Simulation summary

Task: estimate the r2SCAN+rVV10 result for SrRb$_{2}$Br$_{4}$ (space group I4/mmm, #139).
Answer: heat of formation -2.1 eV atom⁻¹

Q: What does r²SCAN give for lithium borohydride (LiBH$_{4}$) (space group Ama2, #40)?
A: The clamped-ion permittivity ε$_{∞}$ computed with the r2SCAN functional is 2.49.

Q: What does r²SCAN give for Tc$_{4}$AcCu$_{3}$O$_{12}$ (space group Im$\bar{3}$, #204)?
A: The heat of formation is -1.7 eV atom⁻¹.

Q: What does GGA-PBE give for Ni$_{3}$Dy$_{2}$B$_{6}$ (space group Cmmm, #65)?
A: The shear elastic modulus is 136 GPa and the Young's modulus is 329 GPa.

Task: estimate the DD-r2SCANH with spin-orbit coupling result for Bi2TeO6 (space group Cmce).
Answer: excess of the smallest direct bandgap over the fundamental bandgap at the DD-r2SCANH level 0.03 eV

Task: estimate the r²SCAN result for Pt$_{3}$Sc$_{2}$Sr (space group P6/mmm, #191).
Answer: heat of formation -1.0 eV atom⁻¹

Task: estimate the HSE result for ZnHfGeO (space group P4/nmm, #129).
Answer: heat of formation -1.3 eV atom⁻¹

Q: What does r2SCAN+rVV10 give for K2O2 (space group Cmce)?
A: The total magnetic moment per atom is 0.0 μB per atom.

Q: What does GGA-PBE give for vanadium dioxide (VO$_{2}$) (space group Pa$\bar{3}$, #205)?
A: The total magnetic moment per atom is 0.3 μB per atom.

Q: What does r²SCAN give for KCuZnF6 (space group R-3m)?
A: The V/N is 13 Å³/atom.

Task: estimate the GGA-PBE result for AlRbTe$_{2}$ (space group C2/c, #15).
Answer: theoretical bandgap 2.0 eV

Q: What does r²SCAN give for BiAuCa$_{2}$ (space group Cmcm, #63)?
A: The V/N is 31 Å³/atom.

Q: What does r2SCAN+rVV10 give for iodosyl trifluoride (IOF$_{3}$) (space group P2$_{1}$2$_{1}$2$_{1}$, #19)?
A: The theoretical density is 4.48 g cm⁻³, the decomposition energy (negative if stable) is 6 meV/atom and the E$_{coh}$ is 2.72 eV atom⁻¹.

Task: estimate the r²SCAN result for VRu3H3 (space group P3m1).
Answer: total magnetic moment per atom 0.0 μB per atom

Q: What does r2SCAN+rVV10 give for NaRu2As2 (space group I4/mmm)?
A: The theoretical density is 7.06 g cm⁻³, the E$_{coh}$ is 4.53 eV atom⁻¹ and the N(E$_{F}$) is 0.471 per eV per atom.

Q: What does r²SCAN give for CeRh2Ge2 (space group I4/mmm)?
A: The theoretical density is 8.96 g cm⁻³, the decomposition energy (negative if stable) is -51 meV/atom, the E$_{coh}$ is 5.46 eV atom⁻¹ and the N(E$_{F}$) is 0.78 per eV per atom.

Q: What does a test of r2SCAN's magnetic order (no splitting calculated) give for NiAgF$_{4}$ (space group P2$_{1}$/c, #14)?
A: The mean AM spin splitting at the HSE06 level is 0.000 eV.

Q: What does GGA-PBE give for thorium oxyselenide (ThOSe) (space group P4/nmm, #129)?
A: The V/N is 19 Å³/atom.
In the lab, it shows a volume of 18.88 Å³/atom (100 K, diffraction).

Q: What does r²SCAN give for CrInRbF$_{4}$ (space group Cm, #8)?
A: The theoretical density is 4.03 g cm⁻³, the decomposition energy (negative if stable) is 222 meV/atom and the E$_{coh}$ is 3.92 eV atom⁻¹.

Task: estimate the HSE result for InPaF6 (space group P-6).
Answer: theoretical direct band gap 2.28 eV

Q: What does r²SCAN give for Zn$_{3}$Rh (space group I4/mmm, #139) (nonmagnetic calculation)?
A: The compression modulus is 150 GPa.

Task: estimate the GGA-PBE result for Sc3Ti(BO3)4 (space group R32).
Answer: heat of formation -2.8 eV atom⁻¹

Q: What does r2SCAN+U give for TaCrBa$_{2}$O$_{6}$ (space group P6$_{3}$/mmc, #194)?
A: The current spin polarization P (maximized over direction) is 0.0 %, the maximal altermagnetic spin-splitting energy is 0.00 eV, the average AM spin splitting is 0.000 eV and the altermagnetic (AM) stabilisation energy ΔE = min(E$_{non}$-AM) − min(E$_{AM}$) is -6.0 meV per magnetic atom.

Task: estimate the r2SCAN+rVV10 result for Tl$_{2}$OHCl (space group P2$_{1}$/m, #11).
Answer: heat of formation -1.0 eV atom⁻¹